| Formula | Space group | System | experiment | Theory | Remark | Calculated band gap [eV] |
|---|---|---|---|---|---|---|
| Na₂AgF₃ | Immm | - | - | r2SCAN+D4 | - | 1.86 |
| Heusler NbRu2Ga | Fm-3m | - | - | HISS | doubtful | 0.44 |
| CoPS | P213 | - | CoPS (pyrite-type derivative, tetragonal): band gap 0.4 eV (298 K) | r2SCAN | - | 1.41 |
| Mg₅Cu₃ | Cmmm | - | - | HSE06 | - | 0.00 |
| spinel nickel germanate | - | +1% (001) biaxial strain | - | PBEsol0 | - | 4.47 |
| KLiCdSe2 | P3m1 | on the lattice of KLiCdS2 | - | HSEsol | - | 2.27 |
| calcium orthostannate (Ca₂SnO₄) | Pnma | - | Ca2SnO4 (Pbam): band gap 5.05 eV | GW (G₀W₀@r2SCAN) | - | 4.61 |
| Sr₂Ag₃In | Cm | under an applied pressure of 3 GPa | - | HSE06 | - | 0.00 |
| TiVSn₂O₈ | Immm | - | - | HSE03 | - | 2.69 |
| Ba₂Cu₂ZnO₂Se₂ | I4/mmm | - | band gap 2.22 eV (powder, diffuse reflectance) | PBEsol+SOC | doubtful: the gap is so narrow that the bands may be crossed or inverted | 0.09 |
| La₄Pb₃GeO₄ | I4mm | at the lattice parameters of La₄SnPb₃O₄ | - | BLYP | - | 0.00 |
| Pb₂Cd₂S₃Te | R3m | - | - | vdW-DF3-opt2 | - | 0.64 |
| Ba₃Lu₄O₉ | R3̄ | - | Ba3Lu4O9 (R3): band gap 5.64 eV (powder, diffuse reflectance) | r2SCAN | - | 3.93 |
| SrAgPO4 | Cmcm | - | - | DD-RSH-CAM | - | 5.93 |
| MgCdZn₂Se₄ | Pmm2 | - | - | HSE06 | - | 2.32 |
| CaPdAg₄ | F4̄3m | -1% (111) biaxial strain | - | HSE06 | - | 0.00 |
| CdGaAlSSe3 | P1 | +2% biaxial strain in the (001) plane | - | WC | - | 1.74 |
| SnGe | C2/m | - | - | HSEsol | - | 0.00 |
| calcium tungstate (CaWO₄) | P2/c | - | - | HSE06 | - | 4.86 |
| α′-Ag₃In | - | under uniaxial strain of +1% in the [111] direction | - | HSE06 | - | 0.00 |
| GaAl6Sb7 | I-4m2 | - | - | LDA | - | 0.86 |
| TiSnPtS₆ | R3 | -2.4% (0001) biaxial strain | - | rVV10 | - | 0.79 |
| Ag2TiSeTe2 | Cmc21 | - | - | HSE06 | - | 0.90 |
| spinel MgTi₂O₄ | - | +1% (110) biaxial strain | - | PBEsol | - | 0.00 |